Computed values

Task: estimate the PBEsol result for PtNiSi2 [P4mm].
Answer: electronic density of states near the Fermi level (within about 0.2 eV) 0.254 states/eV per atom, Fermi-surface average of v_F 5.726 10⁵ m/s, isotropically averaged Drude plasma energy 4.728 eV, free-carrier plasma energy in the ab plane 4.483 eV, free-carrier plasma energy in the c direction 5.184 eV and direction-averaged ρλ 16.62 10⁻¹⁶ Ω m²

Q: What does LDA give for Ni4GeSi3 [R3] ((0001) biaxial strain, ε = -1%)?
A: The electronic density of states near the Fermi level (within about 0.2 eV) is 0.330 states/eV per atom, the strain-induced change in total energy is 1.913 meV per atom and the mean in-plane stress σ_∥ (positive = tensile) is -2.752 GPa.

Q: What does optB88-vdW give for CsCl-type IrAl (remark: doubtful)?
A: The electronic density of states near the Fermi level (within about 0.2 eV) is 0.275 states/eV per atom.

Task: estimate the LAK result for Ge5Si2C3 [Cm].
Answer: electronic density of states near the Fermi level (within about 0.2 eV) 0.215 states/eV per atom

Task: estimate the PBEsol result for PtNiGeSi [Pmc2_1].
Answer: electronic density of states near the Fermi level (within about 0.2 eV) 0.253 states/eV per atom

Q: What does revPBE give for NiO [P4_2/mmc] (at the lattice parameters of PdO)?
A: The electronic density of states near the Fermi level (within about 0.2 eV) is 0.676 states/eV per atom, the Fermi-surface average of v_F is 1.959 10⁵ m/s, the spin polarisation near the Fermi level is -10.66 % and the largest on-site spin moment is 0.344 Bohr magnetons.
In experiments on unstrained NiO (rock salt, Fm-3m), the ordered moment is 2 μB (for Ni).

Task: estimate the PBE result for body-centered cubic Nb.
Answer: electronic density of states near the Fermi level (within about 0.2 eV) 1.530 states/eV per atom and Fermi-surface average of v_F 5.532 10⁵ m/s

Task: estimate the LAK result for PdCo3GeSi3 [Pm].
Answer: electronic density of states near the Fermi level (within about 0.2 eV) 0.262 states/eV per atom

Task: estimate the PBEsol+U result for Sr2MoVO6 [P4/mmm].
Answer: electronic density of states near the Fermi level (within about 0.2 eV) 0.331 states/eV per atom

Task: estimate the PBEsol result for LiYCu4 [F-43m].
Answer: electronic density of states near the Fermi level (within about 0.2 eV) 0.614 states/eV per atom

Task: estimate the PBEsol result for TbTe2 [P4/nmm] ((001) biaxial strain, ε = +0.75%).
Answer: electronic density of states near the Fermi level (within about 0.2 eV) 2.699 states/eV per atom, spin polarisation near the Fermi level -93.75 %, largest on-site spin moment 5.659 Bohr magnetons and mean in-plane stress σ_∥ (positive = tensile) 0.991 GPa

Task: estimate the WC result for RuCuAg [I4mm] ((110) biaxial strain, ε = +1.5%).
Answer: electronic density of states near the Fermi level (within about 0.2 eV) 0.884 states/eV per atom and Fermi-surface average of v_F 3.945 10⁵ m/s

Task: estimate the PBEsol result for MAX-phase Mo2GaC ((11-20) biaxial strain, ε = -3.6%).
Answer: electronic density of states near the Fermi level (within about 0.2 eV) 0.562 states/eV per atom, strain-induced change in total energy 39.85 meV per atom and mean in-plane stress σ_∥ (positive = tensile) -13.10 GPa

Task: estimate the PBEsol result for Mg4AlSb [R-3m] (at the lattice parameters of Mg4InSb) (remark: doubtful).
Answer: electronic density of states near the Fermi level (within about 0.2 eV) 0.234 states/eV per atom

Task: estimate the MS2 result for AsS [Fm-3m].
Answer: electronic density of states near the Fermi level (within about 0.2 eV) 0.646 states/eV per atom

Q: What does PBEsol give for PdCoSi [P-62m]?
A: The electronic density of states near the Fermi level (within about 0.2 eV) is 0.854 states/eV per atom.

Task: estimate the r2SCAN result for Zr2CS MAX phase.
Answer: electronic density of states near the Fermi level (within about 0.2 eV) 0.206 states/eV per atom

Task: estimate the PBE result for Ti6GaBSb [P-6] (at 8 GPa).
Answer: electronic density of states near the Fermi level (within about 0.2 eV) 0.641 states/eV per atom

Q: What does WC give for Ni2CuInSb [P3m1]?
A: The electronic density of states near the Fermi level (within about 0.2 eV) is 0.370 states/eV per atom.

Q: What does PBE+D3(BJ) give for LiCaMg2 [P4/mmm] ((001) biaxial strain, ε = +1.2%)?
A: The electronic density of states near the Fermi level (within about 0.2 eV) is 0.544 states/eV per atom, the strain-induced change in total energy is 1.102 meV per atom and the mean in-plane stress σ_∥ (positive = tensile) is 0.581 GPa.

Task: estimate the r2SCAN result for Co [Fm-3m].
Answer: electronic density of states near the Fermi level (within about 0.2 eV) 0.642 states/eV per atom, Fermi-surface average of v_F 5.466 10⁵ m/s, spin polarisation near the Fermi level -60.40 % and largest on-site spin moment 1.958 Bohr magnetons
In the lab, Co (cubic close-packed (fcc), nanocrystalline, Fm-3m) shows an ordered moment of 1.8 μB (film, 21.6 nm, for Co, 300 K, SQUID magnetometry).

Task: estimate the SCC-DFTB (tight binding) result for Ag [R-3m].
Answer: electronic density of states near the Fermi level (within about 0.2 eV) 0.350 states/eV per atom and Fermi-surface average of v_F 10.95 10⁵ m/s

Task: estimate the PBE result for Mg2Bi [Fm-3m].
Answer: electronic density of states near the Fermi level (within about 0.2 eV) 0.712 states/eV per atom, Fermi-surface average of v_F 6.840 10⁵ m/s, isotropically averaged Drude plasma energy 5.671 eV and direction-averaged ρλ 11.11 10⁻¹⁶ Ω m²

Task: estimate the PBEsol result for face-centered cubic Ni (at 6 GPa).
Answer: electronic density of states near the Fermi level (within about 0.2 eV) 1.583 states/eV per atom, Fermi-surface average of v_F 2.987 10⁵ m/s, spin polarisation near the Fermi level -79.12 %, largest on-site spin moment 0.655 Bohr magnetons, isotropically averaged Drude plasma energy 7.486 eV and direction-averaged ρλ 3.795 10⁻¹⁶ Ω m²
In the lab, Ni (Fm-3m) shows a product of resistivity and mean free path of 18.3 10⁻¹⁶ Ω m² (film, 295 K, by Fuchs' model, Fuchs-Sondheimer fit of resistivity against thickness). In the lab, Ni (Fm-3m) at ambient pressure shows a plasma energy of 4.9 eV. In the lab, Ni (fcc, Fm-3m) at ambient pressure shows an ordered moment of 0.6 μB (for Ni, 0 K, neutron diffraction).

Task: estimate the PBE result for WAl [R-3m] (at the lattice parameters of TiAl).
Answer: electronic density of states near the Fermi level (within about 0.2 eV) 0.594 states/eV per atom

Task: estimate the PBEsol result for RuCo2Si6 [I4/mmm].
Answer: electronic density of states near the Fermi level (within about 0.2 eV) 0.399 states/eV per atom

Task: estimate the r2SCAN result for L21 YAu2In.
Answer: electronic density of states near the Fermi level (within about 0.2 eV) 0.404 states/eV per atom and Fermi-surface average of v_F 8.769 10⁵ m/s

Q: What does LDA give for PbSnSeTe [P3m1] (at the lattice parameters of PbHgSeTe) (remark: doubtful)?
A: The electronic density of states near the Fermi level (within about 0.2 eV) is 0.092 states/eV per atom.

Task: estimate the rVV10 result for PbGeSe3 [P3m1].
Answer: electronic density of states near the Fermi level (within about 0.2 eV) 0.436 states/eV per atom, G_Hill 8.85 GPa, isotropic Young's modulus in the Voigt–Reuss–Hill (VRH) scheme 24.89 GPa, C11 68.17 GPa, C12 30.17 GPa and C13 37.12 GPa

Task: estimate the PBEsol result for CaCeRu2O6 [R32] (at 2 GPa).
Answer: electronic density of states near the Fermi level (within about 0.2 eV) 0.613 states/eV per atom, spin polarisation near the Fermi level -50.00 % and largest on-site spin moment 0.735 Bohr magnetons

Task: estimate the r2SCAN result for Ca2CuO3 [Immm] (under +3.6% shear between [001] and [100]).
Answer: electronic density of states near the Fermi level (within about 0.2 eV) 0.115 states/eV per atom, strain-induced change in total energy 2.504 meV per atom and τ_shear 1.779 GPa

Q: What does r2SCAN give for PbTiCSn [P3m1]?
A: The electronic density of states near the Fermi level (within about 0.2 eV) is 0.561 states/eV per atom and the Fermi-surface average of v_F is 2.848 10⁵ m/s.